First-principles data

M06-2X gives KAlSbH (space group R3m) ((0001) biaxial strain, ε = +1%) a calculated band gap of 4.07 eV.
DFT (r2SCAN) predicts that MgRhCu2 (space group I-4m2) (on the lattice of MgAgCu2) has a resistivity at 300 K of 13.6 μΩ cm.
DFT (r2SCAN) gives Mg3CdZn2Se6 (space group P3m1) a volume of 25.5 Å³/atom.
HISS gives LaCuS₂ (space group P3m1) (shear strain of +0.75% between the [0001] and [1-100] directions) a lowest optical phonon at the zone centre (negative if imaginary) of 29.04 cm⁻¹.
DFT (PBEsol) predicts that Li₂YAlSe₂S₂ (space group C2) has a volume of 23.3 Å³/atom.
hybrid DFT (HSE06) gives Pd₂Ni₃Sn₂ (space group R-3m) a volume of 14.5 Å³/atom.
PET-MAD-S 1.6 (machine-learned potential) predicts that Zr₂InB₂ (space group Cmmm) (remark: doubtful: it relaxed to a cell whose proportions differ from the given one's by over 8%) has a shear modulus (Hill average) of 69.97 GPa, a Young's modulus (Hill average) of 172.6 GPa, a Poisson's ratio (Hill average) of 0.234, a longitudinal speed of sound in a polycrystal of 5.450 km/s, a transverse speed of sound in a polycrystal of 3.213 km/s and an elastic Debye temperature of 424.0 K.
DFT (PBEsol) gives Mg3SiO (space group Pm-3m) a volume of 14.7 Å³/atom.
DFT (PBEsol) predicts that Zn₆TeS₄Se (space group Cm) has a calculated smallest direct gap of 1.694 eV.
PET-OMAD-S (machine-learned potential) predicts that Ga₂SiTe (space group I-42d) has a volume of 25.4 Å³/atom.
optB88-vdW+U gives Eu₄AgAs (space group Cmmm) (remark: doubtful) a density of states within about 0.2 eV of the Fermi level of 0.719 states/eV per atom.
hybrid DFT (HSE06) predicts that Nb3Mo3IrAl (space group R3) has a formation energy of -0.28 eV/atom.
DFT (PBEsol) predicts that Pb₄ZnS₃Se₂ (space group I4mm) (remark: doubtful: the gap is so narrow that the bands may be inverted) has a hole mass (harmonic mean over directions) of 0.739 m_e.
PET-MAD-S 1.6 (machine-learned potential) predicts that CaTiGa (space group P4/nmm) has a volume of 23.0 Å³/atom.
DFT (LDA) predicts that Pb4SnSe2Te3 (space group R3m) (remark: doubtful: it includes the strain energy of another functional's geometry) has a formation energy of -0.41 eV/atom.
PET-MAD-S 1.6 (machine-learned potential) predicts that W3VCN (space group Imm2) (-3% biaxial strain in the (010) plane) has a lowest optical phonon at the zone centre (negative if imaginary) of 111.3 cm⁻¹.
hybrid DFT (HSE06) predicts that wurtzite BeO ((11-20) biaxial strain, ε = +1.5%) has a calculated band gap of 9.21 eV. Experimentally, unstrained BeO (wurtzite, P63mc) has a band gap of 10.6 eV.
BEEF-vdW gives La₂Ni₂Zn (space group Immm) a density of states within about 0.2 eV of the Fermi level of 0.846 states/eV per atom.
LDA (VWN) gives CsLi₂Sb (space group R-3m) an electron effective mass of 0.20 m_e.
mBEEF predicts that HfAgZn2 (space group Fm-3m) has a density of states within about 0.2 eV of the Fermi level of 0.447 states/eV per atom and a mean Fermi velocity of 5.421 10⁵ m/s.
DFT (PBEsol) predicts that IrRu₂ (space group I4/mmm) (at the lattice parameters of IrPt₂) has a resistivity times mean free path, ρλ (in the basal plane) of 4.327 10⁻¹⁶ Ω m² and a resistivity times mean free path, ρλ (along c) of 5.863 10⁻¹⁶ Ω m².
GFN1-xTB (tight binding) gives 3R-MoSe₂ (-1% strain applied along the [11-20] axis) (remark: doubtful: it relaxed to a cell whose proportions differ from the given one's by over 8%) a calculated smallest direct gap of 1.239 eV. Measurements on unstrained MoSe2 (P63/mmc) find a smallest direct gap of 1.42 eV (bulk).
DFT (r2SCAN) gives TaIrCoAl (space group R3m) ((110) biaxial strain, ε = -2%) a strain normal to the (110) plane of 1.580 %.
DFT (r2SCAN) predicts that Mg₃AlGaO₆ (space group R3m) has a density of 3.716 g/cm³, a mean distance to the nearest neighbour of 1.936 Å, a lattice constant a of 3.178 Å, a lattice constant c of 40.70 Å and a mean distance from the Al site to its 6 nearest neighbours of 2.046 Å.